DFT results

orthorhombic Al2W3O12 (no spin) was studied in r2SCAN meta-GGA, where its formation energy equals -2.6 eV/atom.
Within r2SCAN meta-GGA, InGeSe3 (space group R-3, rhombohedral) is found to have a B0 of 23 GPa.
Within r²SCANh, CuPS (space group Pnma, orthorhombic) is found to have an atomic volume of 17 Å3/atom.
the gallium tin sulfide GaSnS3 (space group P-31m, trigonal) was studied in r²SCAN+rVV10, where its net spin moment equals 0.0 μ_B/atom.
The (111) surface of thorium germanide ThGe2 (space group Cmmm, orthorhombic) was studied in DFT (PBEsol), where its E_surf equals 1.1 J/m^2.
Within r2SCAN meta-GGA, neutral V_O in Li2CaSiO4 (space group I-42m, tetragonal) is found to have a change in total cell magnetization due to one vacancy of 0.00 μ_B.
Within r2SCAN meta-GGA, Ca2SiB2O7 (space group P-421m) is found to have a static dielectric constant ε0 of 9.
the copper tantalum sulfide CuTaS3 (space group Pnma, orthorhombic) was studied in r²SCAN+rVV10, where its atomic volume equals 19 Å3/atom. In experiments on CuTaS3 (Pnma), the volume is 19.80 Å³/atom (diffraction).
Within r2SCAN meta-GGA, the (11-1) surface of CrGeO2 (space group R-3m) is found to have an E_surf of 1.1 J/m^2.
the Bi2SbSe3(0001) surface (space group P-3m1, trigonal) was studied in r²SCAN+D4, where its E_surf equals 0.1 J/m^2.
Within DFT (PBEsol), the molybdenum cobalt boride MoCoB (space group Pnma, orthorhombic) is found to have a formation energy of -0.5 eV/atom.
Within r2SCAN meta-GGA, the niobium sulfide Nb5S8 (space group P312, trigonal) (remark: the magnetic order is undecided) is found to have a maximum on-site magnetic moment of 1.10 μ_B, a magnetization of 0.02 T, a magnitude of the spin polarisation P at the Fermi energy of 26 % and a ferromagnetic stabilization energy relative to the lowest competing magnetic order of -6 meV per magnetic atom.
The (201) surface of barium platinum sulfide BaPt2S3 (space group P4_12_12, tetragonal) was studied in r2SCAN meta-GGA (remark: may be polar), where its E_surf equals 0.9 J/m^2.
the manganese palladium chromium oxide Mn16PdCr7O32 (space group P-1, triclinic) was studied in HSE06 hybrid DFT, where its calculated bandgap equals 2.1 eV.
Within r²SCAN+rVV10, Pt2Sb3Te (space group P-3m1, trigonal) is found to have an atomic volume of 24 Å3/atom.
Ga2Te2S (space group Imm2, orthorhombic) was studied in r²SCAN+rVV10, where its mass per unit volume equals 5.01 g/cm³, its energy above the convex hull of competing phases equals 35 meV/atom and its cohesive energy of the solid equals 3.33 eV/atom.